Calculated properties

| crystal | symmetry | system | experiment | method | remark | result |
|---|---|---|---|---|---|---|
| ordered Cd0.2Zn0.8Se0.2Te0.8 | R3m, #160 | (10-10) in-plane biaxial strain of +2.4% | - | PET-MAD-S 1.6 (machine-learned potential) | - | energy relative to the unstrained cell 8.578 meV/atom; mean in-plane stress, positive in tension 1.963 GPa |
| Ca1 Co1 H6 K1 | F-43m, #216 | - | - | DFT-r2SCAN | - | static dielectric constant 9.5 |
| K2Te (potassium telluride) | Fm-3m, #225 | +4.5% [001] uniaxial strain | - | DFT-PBEsol | - | energy relative to the unstrained cell 5.206 meV/atom; uniaxial stress, positive in tension 0.867 GPa |
| Ge1 Sc3 | Pm-3m, #221 | - | - | DFT-PBEsol | doubtful | electron-phonon coupling constant λ 1.202; electrons' mean free path at 300 K 1.107 nm |
| As1 Ni5 Zr1 | P4/mmm, #123 | - | - | DFT-r2SCAN | - | density of states within about 0.2 eV of the Fermi level 0.467 states/eV per atom |
| Cu5 Pd3 | Cmmm, #65 | +1.6% [001] uniaxial strain | - | HSEsol | doubtful: it relaxed to a cell whose proportions differ from the given one's by over 8% | density of states within about 0.2 eV of the Fermi level 0.230 states/eV per atom; energy relative to the unstrained cell -1.063 meV/atom; uniaxial stress, positive in tension -1.345 GPa |
| Br4 O4 Sc3 V1 | Fmm2, #42 | - | - | rev-vdW-DF2+U | - | largest spin moment on one atom 1.912 μB |
| CsNa2LaBr6 | R3 | - | - | DFT-r2SCAN | - | static dielectric constant 6.4 |
| In1 Ni6 Sb1 | P-6m2, #187 | - | - | DFT-PBEsol | - | formation energy -0.15 eV per atom |
| Ce1 Cu1 O1 S1 | P4/nmm, #129 | - | volume 16.06 Å³/atom (diffraction) | MACE-MPA-0 (machine-learned potential) | - | volume 16.4 Å³ per atom |
| Lu2Sn2O7 (lutetium stannate) | C2/m, #12 | - | - | SevenNet-l3i5 (machine-learned potential) | - | volume 15.8 Å³ per atom |
| Cd7 S2 Se2 Te3 | R3m, #160 | - | - | DFT-PBEsol | - | elastic constant C44 12.68 GPa; Poisson's ratio (Hill average) 0.361; longitudinal speed of sound in a polycrystal 3.479 km/s; transverse speed of sound in a polycrystal 1.622 km/s; elastic Debye temperature 175.8 K |
| Ge1 Si1 Ta1 | P3212, #153 | - | - | RPA@r2SCAN | - | formation energy -0.32 eV per atom |
| As5 B4 In1 | Imm2, #44 | - | - | DFT (LDA) | - | density of states within about 0.4 eV of the Fermi level 0.054 states/eV per atom |
| MgCdSeS | Pmm2 | - | - | DFT-r2SCAN | - | static dielectric constant 30.7 |
| F6 Ni1 Zr1 | Fm-3m, #225 | (001) in-plane biaxial strain of -1.5% | - | DFT-PBEsol | - | volume 15.4 Å³ per atom |
| HfNiCuIn | F-43m | -2% biaxial strain in the (001) plane | - | PET-OMat-S (machine-learned potential) | - | volume 15.6 Å³ per atom |
| Ag2 Cu1 Zr1 | I-4m2, #119 | at the lattice parameters of ZrAuAg2 | - | HSE12s | - | density of states within about 0.2 eV of the Fermi level 0.598 states/eV per atom; mean Fermi velocity 4.331 10⁵ m/s |
| NbAu2 | P6/mmm | at 8 GPa | - | DFT-HSE06 | - | density of states within about 0.2 eV of the Fermi level 0.215 states/eV per atom; mean Fermi velocity 7.812 10⁵ m/s |
| NaAg2AlF6 | R-3 | - | - | MS-B86bl | - | volume 13.4 Å³ per atom |
| Si (silicon) | C2/m, #12 | - | Si (diamond structure, Fd-3m): smallest direct gap 3.35 eV (at Gamma point) | HSE12s | - | calculated smallest direct gap 1.062 eV |
| As2 Bi1 Cs1 Zn4 | P4/mmm, #123 | - | - | DFT (LDA) | without LO-TO splitting | highest zone-center phonon 215 cm⁻¹ |
| Br5 Cl1 In1 Rb1 Sn1 | P1, #1 | - | - | HISS | doubtful: the cells may differ in a second way, such as a distortion that only some of them made, so their differences needn't come from the stated change | calculated band gap 3.72 eV |
| ordered CsMg0.5Cd0.5As | P-4m2, #115 | - | - | DFT-PBEsol | - | calculated band gap 0.61 eV |
| ScAlN2 | R-3m | - | - | DFT-PBEsol | - | volume 9.7 Å³ per atom |
| GaB2 | P6/mmm | - | - | DFT (LDA) | - | volume 9.1 Å³ per atom |
| ordered InP0.5As0.25Sb0.25 | P3m1, #156 | - | - | DFT-HSE06 | - | formation energy -0.26 eV per atom |
| ZnS (zinc sulphide) | P63mc, #186 | - | ZnS (F-43m): highest zone-centre phonon 278 cm⁻¹ (at 16 K, by Raman scattering) | DFT-PBEsol | without LO-TO splitting | highest zone-center phonon 339 cm⁻¹ |
| As4 Be1 Ge1 Si1 Zn1 | I-4, #82 | - | - | HSE12 | - | calculated band gap 1.59 eV |
| At2 Pb1 | P63mc, #186 | -1.2% [11-20] uniaxial strain | - | CAM-B3LYP | - | calculated band gap 4.53 eV |
| Ag1 Rh1 Ti1 | C2/c, #15 | - | - | DFT-HSE06 | - | formation energy -0.42 eV per atom |
| Pd1 Sn1 Zr1 | P63mc, #186 | - | - | PET-OMAD-S (machine-learned potential) | - | formation energy -0.79 eV per atom |